At the PBEsol level, rhombohedral scandium aluminum nitride (ScAlN2) [R-3m] shows a softest optical mode frequency at q = 0 (negative if unstable) of 167.4 1/cm.

According to SCAN, tetragonal yttrium tantalum oxide (YTaO4) [P-4m2] has a calculated energy gap of 2.8 eV. When YTaO4 (phase not stated) is measured, the optical gap is 5.1 eV (undoped, absorption and luminescence spectra).

According to PBE, Cd3S2Te [P3m1] has an E_f of -0.6 eV/atom.

According to PBEsol, trigonal tungsten molybdenum sulfide (W2MoS9) [P-3m1] has an E_f of 0.0 eV/atom.

According to PBE, Fe6Co5Ni [Cmmm] (+2% biaxial strain in the (100) plane) has a lattice parameter a of 5.537 Å, a cell length b of 17.30 Å, a unit-cell parameter c of 2.921 Å, a calculated density of 8.171 g/cm³, an avg. NN distance r_NN of 2.471 Å and a distance from nickel to the closest atom in its first coordination shell of 2.486 Å.

According to vdW-DF-cx, cubic LiIrIn2 intermetallic [Fm-3m] has a N(E) within ~0.2 eV of E_F of 0.376 states/eV per atom, a mean Fermi velocity ⟨v_F⟩ of 8.770 10⁵ m/s, an arithmetic mean of the Voigt and Reuss shear moduli of 39.16 GPa, an isotropic Young's modulus in the Voigt–Reuss–Hill (VRH) scheme of 105.2 GPa, a second-order elastic constant C11 of 131.3 GPa and a second-order elastic constant C12 of 101.8 GPa.

According to MACE-MPA-0+D3(BJ) (machine-learned potential), MgZn3S4 [P3m1] (+3% biaxial strain in the (0001) plane) has an atomic volume of 21 Å3/atom.

At the PBE level, a sheet of Sn5S9Se (+1% biaxial strain in its plane) shows a directional harmonic mean hole mass ⟨1/m_h*⟩⁻¹ of 0.451 m₀.

According to r²SCAN+D3(BJ), GaB2N2P [P3m1] has a N(E) within ~0.2 eV of E_F of 0.124 states/eV per atom.

At the PET-OMat-S (machine-learned potential) level, orthorhombic ruthenium sulfide (RuS2) [Pnnm] shows an atomic volume of 15 Å3/atom. In experiments on RuS2 (Pa-3), the volume is 14.72 Å³/atom (diffraction).

At the rigid-ion Morse (force field) level, orthorhombic TiSiO4 [Cmmm] (+1.5% biaxial strain in the (010) plane) shows a softest optical mode frequency at q = 0 (negative if unstable) of -113.2 1/cm.

According to LDA, monoclinic yttrium scandium aluminum nitride (YSc2Al3N6) [C2] has a directional harmonic mean hole mass ⟨1/m_h*⟩⁻¹ of 0.421 m₀.

At the PBE level, monoclinic magnesium cadmium zinc selenide (Mg2CdZnSe4) [Pm] shows a distance from selenium to the closest atom in its first coordination shell of 2.489 Å and a d_max from Se to its first coordination shell of 2.680 Å.

At the PET-OMat-S (machine-learned potential) level, monoclinic tungsten titanium silicide (WTi3Si4) [Pm] (remark: without LO-TO splitting) shows an ω_max(Γ) of 452 1/cm.

At the MACE-MPA-0 (machine-learned potential) level, trigonal copper gallium aluminum oxide (Cu2GaAlO4) [P-3m1] (+1% biaxial strain in the (0001) plane) shows an atomic volume of 11 Å3/atom.

According to PBEsol, a 2D sheet of titanium tin sulfide (TiSn3S8) has an electron affinity of 6.0 eV.

At the PBEsol level, monoclinic VNb2CN2 [C2] shows a ⟨d⟩ from the V site to its 6 NNs of 2.171 Å.

At the PBEsol level, tetragonal MnCoPt intermetallic [I4mm] (+1% biaxial strain in the (100) plane) shows a unit-cell parameter c of 8.939 Å, a calculated density of 13.57 g/cm³, an avg. NN distance r_NN of 2.467 Å, a distance from platinum to the closest atom in its first coordination shell of 2.597 Å, a d_max from Pt to its first coordination shell of 2.951 Å and an out-of-plane strain normal to (100) of -1.903 %.

At the PBE level, orthorhombic zirconium molybdenum ruthenium silicide (Zr2MoRu3Si3) [Amm2] shows a N(E) within ~0.2 eV of E_F of 0.577 states/eV per atom.

According to SevenNet-l3i5 (machine-learned potential), rock-salt AlP [Fm-3m] (remark: without LO-TO splitting) has an ω_max(Γ) of 173 1/cm. Experiment gives AlP (F-43m) a zone-centre TO phonon of 54.6 meV (300 K).

At the PBEsol level, cubic cadmium oxide (CdO) [F-43m] shows a bulk modulus K of 105 GPa. Measurements on CdO (Fm-3m) find a bulk modulus of 140 GPa.

At the r2SCAN level, Au4Cu2Pd3Sb3 [P3m1] shows a N(E) within ~0.4 eV of E_F of 0.458 states/eV per atom.

At the PBE+U level, MgCo4O5 [P3m1] shows an atomic volume of 12 Å3/atom.

At the PBE level, orthorhombic SnSi2CGe2 [Imm2] (+2.4% uniaxial strain along [010]) shows a calculated energy gap of 0.0 eV.